Simulation summary

Task: estimate the GGA-PBEsol result for K2AlInSb2 (Cm, monoclinic).
Answer: shear modulus (Hill average) 8.81 GPa, Young's modulus (Hill average) 23.43 GPa, Poisson's ratio (Hill average) 0.330, longitudinal speed of sound in a polycrystal 3.029 km/s and transverse speed of sound in a polycrystal 1.524 km/s

In experiments on GaSb (F-43m), the shear modulus is 34.2 GPa (isotropic average of measured elastic constants), the Young's modulus is 76 GPa (cubic, 298 K), the C11 is 88.5 GPa (cubic, 298 K), the C12 is 40.3 GPa (at 298 K, from ultrasonic wave velocities), the C44 is 44.8 GPa (302 K, ultrasonic pulse-echo) and the Poisson's ratio is 0.248 (isotropic average of measured elastic constants).
Task: estimate the r²SCAN result for zinc-blende GaSb (F-43m).
Answer: shear modulus (Hill average) 34.01 GPa, Young's modulus (Hill average) 84.23 GPa, elastic constant C11 86.66 GPa, elastic constant C12 37.11 GPa, elastic constant C44 42.05 GPa and Poisson's ratio (Hill average) 0.238

Task: estimate the optB88-vdW result for LiVOsSn (F-43m, cubic).
Answer: shear modulus (Hill average) 51.58 GPa, Young's modulus (Hill average) 139.9 GPa, elastic constant C11 215.3 GPa, elastic constant C12 134.8 GPa and elastic constant C44 60.92 GPa

Task: estimate the GGA-PBEsol result for Sc2GeS4 (Fd-3m, cubic) (with the lattice vectors of Sc2GeSe4).
Answer: shear modulus (Hill average) 11.44 GPa, Young's modulus (Hill average) 31.14 GPa, elastic constant C11 60.85 GPa, elastic constant C12 25.74 GPa and elastic constant C44 8.53 GPa

Q: What does SevenNet-0 (machine-learned potential) give for IrCu12Ga3 (P4/mmm, tetragonal)?
A: The shear modulus (Hill average) is 23.31 GPa, the Young's modulus (Hill average) is 65.80 GPa, the elastic constant C11 is 146.2 GPa, the elastic constant C12 is 112.4 GPa, the elastic constant C13 is 114.2 GPa and the elastic constant C33 is 138.0 GPa.

Q: What does MACE-MPA-0 (machine-learned potential) give for Fe2P-type Pt2Ge (P-62m)?
A: The shear modulus (Hill average) is 27.81 GPa, the Young's modulus (Hill average) is 79.61 GPa, the elastic constant C11 is 233.6 GPa, the elastic constant C12 is 191.8 GPa, the elastic constant C13 is 175.7 GPa and the elastic constant C33 is 203.7 GPa.

Q: What does SevenNet-0 (machine-learned potential) give for NiAuSn6 (R-3, rhombohedral)?
A: The shear modulus (Hill average) is 6.24 GPa, the Young's modulus (Hill average) is 18.07 GPa, the elastic constant C11 is 73.65 GPa, the elastic constant C12 is 57.42 GPa, the elastic constant C13 is 50.34 GPa and the elastic constant C33 is 61.53 GPa.

Q: What does PET-MAD-S 1.6 (machine-learned potential) give for V2Ga3 (P-1, triclinic)?
A: The shear modulus (Hill average) is 62.75 GPa, the Young's modulus (Hill average) is 160.7 GPa, the Poisson's ratio (Hill average) is 0.281, the longitudinal speed of sound in a polycrystal is 5.329 km/s, the transverse speed of sound in a polycrystal is 2.942 km/s and the elastic Debye temperature is 402.6 K.

Q: What does PET-OMat-S (machine-learned potential) give for BaNbO3 (Pm-3m, cubic) (pressure: 12 GPa)?
A: The shear modulus (Hill average) is 98.58 GPa, the Young's modulus (Hill average) is 256.5 GPa, the elastic constant C11 is 399.7 GPa, the elastic constant C12 is 122.3 GPa, the elastic constant C44 is 78.23 GPa and the Poisson's ratio (Hill average) is 0.301.

Task: estimate the MACE-MPA-0 (machine-learned potential) result for Cu4CdSi2S7 (C2, monoclinic).
Answer: shear modulus (Hill average) 28.76 GPa, Young's modulus (Hill average) 76.31 GPa, Poisson's ratio (Hill average) 0.327, longitudinal speed of sound in a polycrystal 5.230 km/s, transverse speed of sound in a polycrystal 2.653 km/s and elastic Debye temperature 333.0 K

Experimentally, SiC (P63mc) has a shear modulus of 183 GPa (α (mainly 6H), ceramic, pressureless sintered with B, residual graphite, density 3.163 g/cm3, ultrasonic wave speeds), a Young's modulus of 450 GPa (α (6H)), a C11 of 501 GPa (6H, 300 K), a C12 of 111 GPa (6-layer polytype, single crystal, 300 K), a C13 of 52 GPa (6-layer polytype, single crystal, 300 K) and a C33 of 564 GPa (6H, single crystal, 298 K, mixed polytype specimen, predominantly 6H).
Q: What does GFN1-xTB (tight binding) give for 6H-SiC (P63mc)?
A: The shear modulus (Hill average) is 135.7 GPa, the Young's modulus (Hill average) is 333.2 GPa, the elastic constant C11 is 399.2 GPa, the elastic constant C12 is 125.5 GPa, the elastic constant C13 is 84.57 GPa and the elastic constant C33 is 450.2 GPa.

Q: What does GGA-PBEsol give for ordered Ba0.75Sr0.25Po (Pm-3m, cubic)?
A: The shear modulus (Hill average) is 16.46 GPa, the Young's modulus (Hill average) is 41.63 GPa, the elastic constant C11 is 72.38 GPa, the elastic constant C12 is 7.99 GPa and the elastic constant C44 is 10.14 GPa.

Task: estimate the PET-OMat-S (machine-learned potential) result for Na2H2Te (C2/c, monoclinic).
Answer: shear modulus (Hill average) 7.21 GPa, Young's modulus (Hill average) 19.04 GPa, Poisson's ratio (Hill average) 0.320, longitudinal speed of sound in a polycrystal 3.100 km/s, transverse speed of sound in a polycrystal 1.596 km/s and elastic Debye temperature 194.1 K

Task: estimate the PET-OMat-S (machine-learned potential) result for RuIr3Ni4Ge4 (P3m1, trigonal).
Answer: shear modulus (Hill average) 19.79 GPa, Young's modulus (Hill average) 57.03 GPa, elastic constant C11 268.5 GPa, elastic constant C12 226.3 GPa, elastic constant C13 112.2 GPa and elastic constant C33 156.9 GPa

Q: What does GGA-PBEsol give for antifluorite Rb2O (Fm-3m, cubic)?
A: The shear modulus (Hill average) is 9.99 GPa, the Young's modulus (Hill average) is 26.70 GPa, the elastic constant C11 is 63.12 GPa, the elastic constant C12 is 9.33 GPa and the elastic constant C44 is 4.38 GPa.

Q: What does PET-OMAD-S (machine-learned potential) give for NbSiC2 (P63mc, hexagonal)?
A: The shear modulus (Hill average) is 77.75 GPa, the Young's modulus (Hill average) is 205.6 GPa, the elastic constant C11 is 326.0 GPa, the elastic constant C12 is 100.1 GPa, the elastic constant C13 is 137.6 GPa and the elastic constant C33 is 334.7 GPa.

Q: What does SevenNet-0 (machine-learned potential) give for Rb2SrF2I2 (I4/mmm, tetragonal) (with the lattice vectors of Rb2CaF2I2)?
A: The shear modulus (Hill average) is 11.03 GPa, the Young's modulus (Hill average) is 28.44 GPa, the elastic constant C11 is 57.87 GPa, the elastic constant C12 is 24.50 GPa, the elastic constant C13 is 9.54 GPa and the elastic constant C33 is 24.64 GPa.

Task: estimate the PET-MAD-S 1.6 (machine-learned potential) result for HgMg7S6Se2 (P3m1, trigonal).
Answer: shear modulus (Hill average) 18.71 GPa, Young's modulus (Hill average) 50.36 GPa, elastic constant C11 81.35 GPa, elastic constant C12 45.55 GPa, elastic constant C13 36.20 GPa and elastic constant C33 91.34 GPa

Task: estimate the PET-OMAD-S (machine-learned potential) result for Zn2Sb2O7 (C2/m, monoclinic).
Answer: shear modulus (Hill average) 23.97 GPa, Young's modulus (Hill average) 64.85 GPa, Poisson's ratio (Hill average) 0.353, longitudinal speed of sound in a polycrystal 4.538 km/s, transverse speed of sound in a polycrystal 2.165 km/s and elastic Debye temperature 298.3 K

Q: What does SG4 give for HgGaSbTe (R3m, rhombohedral)?
A: The shear modulus (Hill average) is 20.58 GPa, the Young's modulus (Hill average) is 53.76 GPa, the elastic constant C11 is 73.82 GPa, the elastic constant C12 is 29.97 GPa, the elastic constant C13 is 29.83 GPa and the elastic constant C33 is 91.09 GPa.

Q: What does MACE-MPA-0 (machine-learned potential) give for Ca2IrGaO6 (C2/m, monoclinic)?
A: The shear modulus (Hill average) is 44.93 GPa, the Young's modulus (Hill average) is 122.4 GPa, the Poisson's ratio (Hill average) is 0.362, the longitudinal speed of sound in a polycrystal is 5.791 km/s, the transverse speed of sound in a polycrystal is 2.690 km/s and the elastic Debye temperature is 397.1 K.

Task: estimate the PET-OMat-S (machine-learned potential) result for Ta2W2Ru (I4/mmm).
Answer: shear modulus (Hill average) 103.1 GPa, Young's modulus (Hill average) 272.6 GPa, elastic constant C11 395.9 GPa, elastic constant C12 195.2 GPa, elastic constant C13 175.3 GPa and elastic constant C33 407.5 GPa

Task: estimate the SevenNet-0 (machine-learned potential) result for NiPt2Cu4 (R3m, rhombohedral).
Answer: shear modulus (Hill average) 33.86 GPa, Young's modulus (Hill average) 95.10 GPa, elastic constant C11 265.8 GPa, elastic constant C12 147.9 GPa, elastic constant C13 105.5 GPa and elastic constant C33 246.7 GPa

Task: estimate the PET-OMat-S (machine-learned potential) result for Sc2MnNi3 (Cmmm, orthorhombic).
Answer: shear modulus (Hill average) 36.33 GPa, Young's modulus (Hill average) 98.64 GPa, Poisson's ratio (Hill average) 0.358, longitudinal speed of sound in a polycrystal 5.180 km/s, transverse speed of sound in a polycrystal 2.439 km/s and elastic Debye temperature 334.8 K